Computed values

NbZr$_{2}$LaO$_{8}$ (I$\bar{4}$); SevenNet-0+D3(BJ) (machine-learned potential); volume: 12.6 Å³ per atom
Sr2PbSnO (P4/mmm); MACE-MPA-0 (machine-learned potential); volume: 26.3 Å³ per atom
r-BN (R3m), -2% uniaxial strain along [11-20]; GFN1-xTB (tight binding); volume: 9.1 Å³ per atom; vs measured: unstrained BN (F-43m): volume 5.91 Å³/atom (diffraction)
AlGa$_{2}$MgSr (I$\bar{4}$m2); PBEsol+D3(BJ); volume: 21.1 Å³ per atom
SnCsH (Ama2); hybrid DFT (HSE06); volume: 34.7 Å³ per atom
AlGaMgSeS$_{2}$Te (P1); hybrid DFT (HSE06); volume: 25.6 Å³ per atom
Li$_{8}$Cr (I4/mmm); DFT (r2SCAN); volume: 19.8 Å³ per atom
Zr$_{3}$SnCGe$_{3}$ (P3m1); HISS+SOC; volume: 20.6 Å³ per atom